DFT results

NiSrBaSbO₆ in F4̄3m was studied in PET-OMAD-S (machine-learned potential), where its volume per atom equals 12.4 Å3/atom.
The (11-20) surface of BaPdO3 in P63mc (11.3 Å film) was studied in DFT-PBEsol, where its specific surface energy equals 0.71 J m-2.
Within TM, the (001) surface of ScIrAl2 in Cmcm (7.0 Å film) is found to have a vacuum work function of 3.99 eV.
The (100) surface of Ca2CdAsSb in Cmc21 (8.8 Å film) was studied in rSCAN, where its electron affinity (EA) equals 3.04 eV.
Within DFT (LDA), the Li<sub>2</sub>MgN<sub>2</sub>Zn(11-20) surface in No. 160 (8.7 Å film) (remark: doubtful: it includes the strain energy of another functional's geometry) is found to have a specific surface energy of 1.45 J m-2.
Within DFT-HSE06, a neutral Ba vacancy (14-fold site) in Ba5Ge2Bi in I4/mcm (32-atom cell) is found to have a D(E) averaged from about 0.4 eV below to about 0.4 eV above E<sub>F</sub> of 0.338 states/eV per atom.
Within DFT-PBEsol, Rb on the K site in tetragonal K₂NaZnF₆ in I4/m (1 out of 6) is found to have a substitution energy E<sub>sub</sub> of 0.00 eV.
P<sub>Te</sub> (site 3 of 6) in Cd<sub>4</sub>SeTe<sub>6</sub>Zn<sub>3</sub> in No. 160 (1 in 18) was studied in DFT-PBEsol, where its substitution energy E<sub>sub</sub> equals 1.10 eV.
Ga<sub>In</sub> (12-fold site) in BaIn<sub>6</sub>Pt<sub>4</sub> in No. 187 (1 in 18) was studied in DFT-HSE06, where its substitution energy E<sub>sub</sub> equals 0.04 eV.
Within HSEsol, the CaCoH<sub>6</sub>Li(110) surface in No. 216 (4.7 Å film) is found to have a calculated band gap E<sub>g</sub> of 4.63 eV.
YSi<sub>2</sub> (yttrium disilicide) in No. 70 was studied in DFT-HSE06, where its volume per atom equals 19.1 Å3/atom. Experiment gives YSi2 (P6/mmm) a volume of 17.53 Å³/atom (diffraction).
Within DFT-PBEsol, the FrGaP(100) surface in No. 71 (3.9 Å film) is found to have a specific surface energy of 0.49 J m-2.
In<sub>Cd</sub> (site 2 of 6) in CdO (cadmium oxide) in No. 156 (1 in 24) was studied in DFT-HSE06, where its calculated max. energy gap near E<sub>F</sub> equals 0.611 eV and its calculated HOMO-LUMO energy gap ΔE<sub>HL</sub> equals 0.000 eV. As measured, undoped CdO (Fm-3m) has an optical gap of 2.2 eV.
the Ag<sub>3</sub>F<sub>2</sub>Se(010) surface in No. 71 (5.2 Å film) was studied in TM (remark: doubtful: it includes the strain energy of another functional's geometry), where its specific surface energy equals 0.43 J m-2.
AgAl<sub>4</sub> in No. 139 was studied in OFR2 (remark: doubtful), where its D(E) averaged from about 0.2 eV below to about 0.2 eV above E<sub>F</sub> equals 0.326 states/eV per atom.
Mg4MnPd5 in P4/mmm was studied in SevenNet-l3i5 (machine-learned potential) (remark: not the ground state), where its elastic stiffness coefficient c<sub>44</sub> equals 40.74 GPa, its Hill-averaged Poisson ratio equals 0.391, its polycrystalline longitudinal elastic wave velocity v<sub>l</sub> equals 4.705 km s⁻¹, its transverse sound velocity v<sub>t</sub> of the polycrystalline aggregate equals 1.992 km s⁻¹ and its Debye characteristic temperature from elastic data equals 266.2 K.
C<sub>8</sub>Ta<sub>5</sub>Ti<sub>3</sub> in No. 21 was studied in r2SCAN+SOC, where its D(E) averaged from about 0.4 eV below to about 0.4 eV above E<sub>F</sub> equals 0.289 states/eV per atom.
Within DFT-HSE06, As substituting for Si in Co2CuSi2 in P4/mbm (1 in 12) is found to have a D(E) averaged from about 0.4 eV below to about 0.4 eV above E<sub>F</sub> of 0.207 states/eV per atom.
Within BEEF-vdW, the (10-10) surface of Ti3W3Al2 in R32 (10.2 Å film) (remark: doubtful: it includes the strain energy of another functional's geometry) is found to have a specific surface energy of 2.32 J m-2.
Within PBEsol+SOC, the BFeY(100) surface in No. 129 (7.0 Å film) is found to have a D(E) averaged from about 0.2 eV below to about 0.2 eV above E<sub>F</sub> of 0.951 states/eV per atom, a max. atomic spin moment m<sub>s</sub> of 0.462 μ_B and a magnitude of the largest atomic orbital magnetic moment of 0.031 μ_B.
Within DFT-HSE06, the Au<sub>8</sub>InSn<sub>2</sub>(001) surface in No. 12 (19.3 Å film) (remark: doubtful: it includes the strain energy of another functional's geometry) is found to have a specific surface energy of 0.55 J m-2.
Within r2SCAN+SOC, the GePtSi<sub>2</sub>Zr<sub>2</sub>(100) surface in No. 31 (8.1 Å film) is found to have a vacuum work function of 4.15 eV.
Within SG4, a (001) thin film of CZnZr<sub>2</sub> (about 9 Å thick (on the ordered crystal's own axes), with Hg for the outermost Zn) is found to have a vacuum work function of 3.86 eV.
Bi<sub>2</sub>SSb<sub>2</sub>Te<sub>5</sub> in No. 8 was studied in SCAN (remark: doubtful: the gap is so narrow that the bands may be inverted), where its direction-averaged hole mass m<sub>h</sub> (harmonic mean) equals 0.147 m_0.
Within DFT-HSE06, MgP<sub>2</sub> in No. 33 is found to have a calculated max. energy gap near E<sub>F</sub> of 2.078 eV and a calculated HOMO-LUMO energy gap ΔE<sub>HL</sub> of 2.078 eV.
GaIn<sub>5</sub>P<sub>6</sub> in No. 21 was studied in DFT-PBEsol, where its calculated max. energy gap near E<sub>F</sub> equals 0.694 eV and its calculated HOMO-LUMO energy gap ΔE<sub>HL</sub> equals 0.694 eV.
NpI3 in Cmcm was studied in TM, where its max. atomic spin moment m<sub>s</sub> equals 3.957 μ_B.
V<sub>Si</sub><sup>0</sup> (site 2 of 5) in Ge<sub>3</sub>Si<sub>5</sub>Ti<sub>7</sub>W in No. 6 (32-atom cell) was studied in DFT-r2SCAN, where its D(E) averaged from about 0.4 eV below to about 0.4 eV above E<sub>F</sub> equals 0.627 states/eV per atom.
The (001) surface of CaYAgS3 in P21/m (8.8 Å film) was studied in DFT-HSE06, where its calculated smallest valence-to-conduction band gap at the same k-point equals 2.278 eV.
Within DFT-HSE06, Al<sub>5</sub>As<sub>2</sub>GaP<sub>4</sub> in No. 8 is found to have a ΔE<sub>f</sub> of -0.66 eV atom⁻¹.
the CoIr<sub>4</sub>Ru<sub>4</sub>(110) surface in No. 139 (11.3 Å film) was studied in DFT-r2SCAN, where its vacuum work function equals 5.27 eV.
Within SevenNet-l3i5 (machine-learned potential), Cu<sub>3</sub>In in No. 194 is found to have a volume per atom of 14.3 Å3/atom.